Computed values

When hexagonal TiC [P63/mmc] is calculated with GFN1-xTB (tight binding), the V/N is 11.6 Å^3/atom. As measured, TiC (Fm-3m) has a volume of 10.13 Å³/atom (diffraction).

When orthorhombic Pr3PdNi4Si [Imma] is calculated with DFT (PBE), the V/N is 18.5 Å^3/atom.

When monoclinic Ti2PdNiSi4 [Pm] (at 3 GPa) is calculated with DFT (r2SCAN), the V/N is 13.8 Å^3/atom.

We ran DFT (PBEsol) on L12 TaCo3 [Pm-3m] and found that its V/N is 11.5 Å^3/atom. In experiments on TaCo3 (Pm-3m), the volume is 12.36 Å³/atom (diffraction).

We ran DFT-LDA on rock-salt LiCl (-2% biaxial strain in the (110) plane) and found that its V/N is 14.9 Å^3/atom. Experiment gives unstrained LiCl (Fm-3m) a volume of 17.00 Å³/atom (diffraction).

When rhombohedral B6O [R-3m] (-0.8% uniaxial strain along [1-100]) is calculated with PET-MAD-S 1.6+D3(BJ) (machine-learned potential), the V/N is 7.2 Å^3/atom. Experimentally, unstrained B6O (R-3m) has a volume of 7.34 Å³/atom (diffraction).

We ran PET-OMat-S (machine-learned potential) on AgScTe2 [P-4m2] (at 1 GPa) and found that its V/N is 33.6 Å^3/atom.

When monoclinic ordered Ga0.625Al0.375N [Cm] (Cm order with 50% unlike pairs) is calculated with DFT (PBEsol), the V/N is 11.0 Å^3/atom.